First-principles data

* CoFe2Pd(110) surface (P4/mmm), 7.8 Å slab: DFT-PBE mean NN distance 2.458 Å, slab thickness between the outermost nuclei 5.899 Å, shortest interatomic distance 2.375 Å
* 2H-aluminum monophosphide(10-10) surface, 16.8 Å slab: hybrid DFT (HSE06) (remark: doubtful: the step to a band edge, which was taken from another method's bands, may not hold here) electron affinity 3.6 eV
* zinc blende indium monophosphide(110) surface (F-43m), 8.4 Å slab: DFT-PBE ionization potential 5.2 eV; vs experiment: ionisation energy 5.85 eV ((110) face, photoemission)
* ordered In0.6Ga0.4As (Cm), neutral point defect Ga_{In} (site 2 of 3), 30-site supercell: DFT (r2SCAN) calculated E_LUMO − E_HOMO 0.052 eV
* lanthanum dititanate pyrochlore, point defect Ce_{La}, sublattice concentration 1/8: SevenNet-0 (machine-learned potential) substitution energy E_sub 0.1 eV
* ordered CdS0.5Te0.5 (P3m1): DFT-PBEsol volume 29 Å3/atom
* GaAl2Sb3 (P3m1), neutral Sb-on-Ga antisite, 24-atom cell, from the pure elements: PET-OMat-S (machine-learned potential) formation energy E_f 1.5 eV
* L12 Fe3Pt(111) surface, 4.2 Å slab: revPBE (remark: doubtful: it includes the strain energy of another functional's geometry) γ_surf 1.9 J/m²
* BiSb3Se2Te4 (Cm), free-standing 2D crystal, 1 ML: revPBE+D3(BJ) (remark: doubtful: it includes the strain energy of another functional's geometry) ΔHf -0.1 eV atom⁻¹
* ordered WS0.5Se1.5 (P2_1/m), free-standing 2D crystal, 1 ML: DFT (LDA) (remark: doubtful) ionization potential 5.2 eV
* COSc2 (P-6m2), neutral point defect Cu_{i}, vs. pure elements, 32 atoms/cell: PET-OMAD-S (machine-learned potential) formation energy E_f 0.9 eV
* AgClCu2S3Te (Cm): rSCAN calculated VBM–CBM gap 1.0 eV
* PtS3Se3Sn2 (Cm): rVV10 calculated minimum vertical band gap 0.930 eV
* wurtzite gallium monophosphide(11-20) surface (P6_3mc), 5.7 Å slab: PBE+D3(BJ) calculated minimum vertical band gap 1.509 eV; vs experiment: GaP (P63mc): band gap 2.19 eV (nanostructure, film, 10 K, photoluminescence excitation)
* Y2ScInN4 (R-3m), neutral Sc-on-Y antisite, 32-atom cell: HSE03 calculated widest DOS gap near the Fermi level EF 1.642 eV, calculated E_LUMO − E_HOMO 1.642 eV
* LiN3Si2, film with its surfaces parallel to the (110) planes, approximately 9 Å thick, indexed in the unit cell of the ordered structure: WC electron affinity 1.9 eV